DFT results

In4GaAs5 [I-4]
functional: DFT (r2SCAN)
theoretical band-gap energy: 0.21 eV
measured: In0.8Ga0.2As (alloy, zinc blende, F-43m): band gap = 0.56 eV (film, 77 K, photoluminescence)

(110) WMoSi2 surface [P4mm], film 13.4 angstroms in thickness
functional: HSEsol
theoretical band-gap energy: 0.00 eV

InCuSnS3 [Ama2]
functional: DFT (PBEsol)
theoretical band-gap energy: 0.53 eV

K2IrBr6 [Fm-3m], (111) surface, 11.7 Å film
functional: DFT (r2SCAN)
theoretical band-gap energy: 0.00 eV

(10-10) In3SbTe2 surface [P-3m1], film 11.2 angstroms in thickness
functional: HISS
theoretical band-gap energy: 0.00 eV

Ta2WSi2 [P4/mbm]
functional: optB88-vdW
theoretical band-gap energy: 0.00 eV

SrIn2I4 [C2/m]
functional: r²SCAN+SOC
theoretical band-gap energy: 2.57 eV

1T-PdSe2 [P-3m1], (11-20) surface, 9.4 Å film
functional: rMGGAC
theoretical band-gap energy: 0.00 eV
measured: bulk PdSe2 (Pbca): band gap = 0.4 eV (powder, resistivity)

Ca2Sn2AsP, (110)-oriented film, approximately 12 Å thick, with Y on the outermost Ca sites
functional: HISS+SOC
theoretical band-gap energy: 0.00 eV

(110) ScZr4N5 surface [I4/m], film 20.3 angstroms in thickness
functional: hybrid DFT (HSE06)
theoretical band-gap energy: 0.00 eV

Sn2Ge2S3Se5 [Pm], sheet, 2 layers
functional: HSE06+D3
theoretical band-gap energy: 1.06 eV

GaAlSeS [P-3m1], 2D sheet, 2 layers thick
functional: HISS
theoretical band-gap energy: 2.80 eV